Compound & Space group & measured & Functional & Average volume per atom [Å^3/atom] \\
\hline
Ca-Rh-Cu compound Ca₂RhCu₂ & Immm, orthorhombic & - & DFT-r2SCAN & 19.5 \\
barium nickel phosphide BaNi₂P₂ & I4/mmm, tetragonal & - & DFT-r2SCAN & 18.4 \\
inverse spinel MgAl₂O₄ & P4₁22, tetragonal & MgAl2O4 (Fd-3m): volume = 9.42 Å³/atom (diffraction) & DFT-r2SCAN & 9.2 \\
Y4Al3Si & Imm2 & - & DFT-r2SCAN & 24.2 \\
CdZnTeSe & R3m, rhombohedral & - & r2SCAN+rVV10 & 28.2 \\
beta-DyAl3 & R-3m & - & DFT-r2SCAN & 19.1 \\
bismuth mercury selenide Bi₄HgSe₇ & P-3m1, trigonal & - & r2SCAN+rVV10 & 28.0 \\
silver copper indium telluride AgCu₇In₈Te₁₆ & I-4, tetragonal & - & r2SCANh & 30.6 \\
strontium dysprosium copper selenide SrDyCuSe₃ & Pnma, orthorhombic & - & DFT-r2SCAN & 24.5 \\
calcium lead germanide Ca₂PbGe₂ & P4/mbm, tetragonal & - & DFT-r2SCAN & 25.5 \\
YAg3Te3 & R-3 & - & DFT-r2SCAN & 27.8 \\
scandium copper silicide Sc₂CuSi₂ & P4/mbm, tetragonal & - & DFT-r2SCAN & 16.6 \\
GaSb₂₄As₇S₄₈ & Cm, monoclinic & - & r2SCAN+D4 & 24.6 \\
Cu₇AsS₆ & P2₁3, cubic & - & DFT-r2SCAN & 16.5 \\
calcium aluminum phosphide Ca₃Al₂P₄ & C2/c, monoclinic & - & r2SCAN+rVV10 & 22.1 \\
potassium gallium oxide K₂Ga₄O₇ & P-31m, trigonal & - & r2SCAN+rVV10 & 11.8 \\
indium gallium aluminum oxide InGaAl₂O₆ & C2/c, monoclinic & - & r2SCAN+rVV10 & 11.5 \\
WSe₁₁F₇₂ & P-3, trigonal & - & optB86b-vdW & 14.0 \\
BiCoS & P213 & - & r2SCAN+rVV10 & 17.4 \\
LaMgB₃O₇ & Cmme, orthorhombic & - & DFT-r2SCAN & 9.1 \\
YF3 & P-3c1 & YF3 (Pnma): volume = 11.95 Å³/atom (diffraction) & DFT-r2SCAN & 11.5 \\
fluorite-type PtGa₂ & - & volume = 17.21 Å³/atom (diffraction) & DFT-r2SCAN & 17.4 \\
yttrium palladium phosphide Y₄Pd₁₂P & Im-3m, cubic & - & DFT-r2SCAN & 17.2 \\
YCu2Sb2 & Cmcm & - & DFT-r2SCAN & 20.6 \\
CdIn₁₆Ge₇Te₃₂ & I-4, tetragonal & - & HSEsol & 35.1 \\
Sn₃GeO₈ & Immm, orthorhombic & - & rev-vdW-DF2 & 11.7 \\
Pb₂Sn₂SbP₂ & R-3m, rhombohedral & - & r2SCAN+rVV10 & 26.3 \\
lanthanum bismuth oxide LaBiO₃ & R3c, rhombohedral & - & B3LYP & 20.1 \\
Sc₂AsS & R-3m, rhombohedral & - & DFT-PBEsol & 18.4 \\
Hf-Zn-Ga compound Hf₃Zn₄Ga₄ & Immm, orthorhombic & - & DFT-r2SCAN & 16.3 \\
Sc4Fe4Ge7 & I4/mmm & - & DFT-r2SCAN & 15.7 \\
nickel titanium germanide Ni₂TiGe & Fm-3m, cubic & - & DFT-r2SCAN & 12.4 \\